Within r²SCAN, Ba2PtZnGe2 (P-6m2, No. 187) is found to have a calculated bandgap energy of 0.00 eV. Nb2C (P-3m1, No. 164) was studied in r²SCAN+rVV10, where its calculated bandgap energy equals 0.00 eV. As measured, NbC0.5 (alloy, orthorhombic) has a band gap of 0 eV (a metal, no gap). Ba5CaC12O12N12 (R-3, No. 148) was studied in HSE, where its calculated bandgap energy equals 5.97 eV. Within DD-r²SCANH with spin-orbit coupling, YSeI (Pmmn, No. 59) is found to have a calculated bandgap energy of 3.41 eV. ZnNiO2 (R-3m, No. 166) was studied in r²SCAN+U, where its calculated bandgap energy equals 2.28 eV. CuMgF5 (C2/c, No. 15) was studied in HSE, where its calculated bandgap energy equals 3.31 eV. Within HSE, Mg3BiN (Pm-3m, No. 221) is found to have a calculated bandgap energy of 1.28 eV. Within HSE, CaP2O6 (C2/c) is found to have a calculated bandgap energy of 7.72 eV. Cs2P3 (Fmmm, No. 69) (start: r²SCAN) was studied in GW (G0W0@r²SCAN), where its calculated bandgap energy equals 2.05 eV. RbZn4As2P (P4/mmm) was studied in HSE, where its calculated bandgap energy equals 0.59 eV. Within HSE, AuTl2Br (I4/mcm, No. 140) is found to have a calculated bandgap energy of 0.00 eV. SnAs2S (Pmn21, No. 31) was studied in r²SCAN+rVV10, where its calculated bandgap energy equals 0.56 eV. Tl4Ta2S11 (P-1, No. 2) was studied in HSE, where its calculated bandgap energy equals 2.13 eV. Within G0W0 with spin-orbit coupling, ZrSnO3 (Pnma) is found to have a calculated bandgap energy of 3.71 eV. La2TeI2 (R-3m, No. 166) was studied in r²SCAN+D4, where its calculated bandgap energy equals 0.00 eV. Within r²SCAN+D4, GaNS2Cl6 (Imm2, No. 44) is found to have a calculated bandgap energy of 1.92 eV. Within DD-r²SCANH with spin-orbit coupling, SnGeF4 (P21) is found to have a calculated bandgap energy of 5.96 eV. Within r²SCAN+rVV10, CsNa2PS4 (Pmn21, No. 31) is found to have a calculated bandgap energy of 3.28 eV. LaN (R3m) was studied in GW (G0W0@r²SCAN), where its calculated bandgap energy equals 1.62 eV. CaCuP (P63/mmc, No. 194) was studied in HSE, where its calculated bandgap energy equals 0.59 eV. In experiments on CaCuP (hexagonal, planar Cu-P sheets, P63/mmc), the band gap is 0.9 eV (film, optical transmission and reflection). Mg7H12F2 (Cm, No. 8) was studied in an optimally tuned hybrid, where its calculated bandgap energy equals 8.04 eV. Within HSE, Li2Ge4O9 (Pca21) is found to have a calculated bandgap energy of 4.89 eV. orthorhombic NaTaO3 (Pnma) was studied in HSE, where its calculated bandgap energy equals 4.21 eV. As measured, it has an optical gap of 4.0 eV (at room temperature, from the onset of optical absorption). matlockite PbClF was studied in DD-r²SCANH with spin-orbit coupling, where its calculated bandgap energy equals 5.04 eV. When PbClF (P4/nmm) is measured, the optical gap is 4.59 eV (single crystal, transmission edge). Within r²SCAN, ThVB4 (Pbam, No. 55) is found to have a calculated bandgap energy of 0.00 eV. Cs2S (Fm-3m, No. 225) was studied in r²SCAN+rVV10, where its calculated bandgap energy equals 2.22 eV. Na2(ClO4)Cl (P4/nmm, No. 129) was studied in r²SCAN, where its calculated bandgap energy equals 5.48 eV. Mg2B2O5 (P-1, No. 2) was studied in HSE, where its calculated bandgap energy equals 7.25 eV. K2S2 (Immm, No. 71) was studied in HSE, where its calculated bandgap energy equals 2.67 eV. Within HSE, RbCuO (Pnma, No. 62) is found to have a calculated bandgap energy of 2.41 eV. Within HSE, Hg2SnCl6 (R-3, No. 148) is found to have a calculated bandgap energy of 3.65 eV. Within GW (G0W0@r²SCAN), Cd2SiTe4 (I-4, No. 82) is found to have a calculated bandgap energy of 2.10 eV.